Computed values

Compound; Space group; System; Theory; Remark; Result; expt.
BaCaAu4Si4; Cmmm; -; DFT (PBEsol); -; formation energy -0.52 eV/atom; -
CaSiO3; Cmcm; -; r2SCAN meta-GGA; without LO-TO splitting; highest zone-center phonon 801 cm-1; -
W3Ti; Pm-3n; -; PET-OMAD-S (machine-learned potential); -; volume 15.8 Å³/atom; -
CuPt; P4/nmm, tetragonal; -; SG4; -; formation energy -0.09 eV/atom; -
ZnRu2Y2; Immm, orthorhombic; strained +1.2% in shear between [010] and [100]; HSE06 hybrid DFT; -; lowest optical phonon at the zone centre (negative if imaginary) 109.7 cm⁻¹; -
BeZn3Te4; R3m; -; r2SCAN meta-GGA; -; formation energy -0.52 eV/atom; -
NiPtSi; P3m1, trigonal; +1.2% axial strain in the [1-100] direction; HSEsol; -; calculated band gap 0.00 eV; unstrained NiPtSi (P-62m): band gap 0 eV (metallic, no gap)
wurtzite gallium phosphide; -; +3.6% biaxial strain parallel to (10-10); HSE06 hybrid DFT; -; calculated smallest direct gap 2.002 eV; GaP (P63mc): band gap 2.19 eV (nanostructure, film, 10 K, photoluminescence excitation)
Ta2CrIr; P4/mmm; -3.6% biaxial strain in the (001) plane, other dimensions held; PET-OMAD-S (machine-learned potential); -; lowest optical phonon at the zone centre (negative if imaginary) 121.1 cm⁻¹; -
GeBi2Te4; R-3m; at 1.5 GPa; GFN1-xTB (tight binding); -; lowest optical phonon at the zone centre (negative if imaginary) -148.6 cm⁻¹; -
Rb3SbF6; R3, rhombohedral; -; PET-MAD-S 1.6 (machine-learned potential); -; formation energy -2.82 eV/atom; -
ZnCuPd; I4mm, tetragonal; -; r²SCAN+rVV10; -; formation energy -0.30 eV/atom; -
Sn2CSi; R3m, rhombohedral; -; DFT-LDA; -; volume 18.6 Å³/atom; -
Ga2In2AsP2Sb; P2, monoclinic; at 0.5 gigapascals; HSEsol; -; calculated smallest direct gap 0.542 eV; -
NiAs-type MgTe; P63/mmc; -3% biaxial strain in the (11-20) plane; MACE-MPA-0 (machine-learned potential); -; volume 25.7 Å³/atom; unstrained MgTe (P63mc): volume 32.42 Å³/atom (diffraction)
AuNa4I2Cl; P2/m, monoclinic; -; r2SCAN meta-GGA; -; volume 29.0 Å³/atom; -